DFT results

We ran HSE06 on LaTaON2 (lanthanum tantalum oxynitride) [Fmmm, no. 69] and found that its calculated least direct gap is 1.67 eV and its calculated band gap with spin-orbit coupling is 1.60 eV. In experiments on LaTaON2 (alloy, Imma), the band gap is 2.0 eV (optical measurement). In experiments on LaTaON2 (perovskite), the optical gap is 2.0 eV (powder, from absorption onset wavelength, diffuse reflectance).
We ran HSE06 on TbAs3S6 [P2_1/m, no. 11] (remark: 4f levels left out) and found that its calculated least direct gap is 1.33 eV.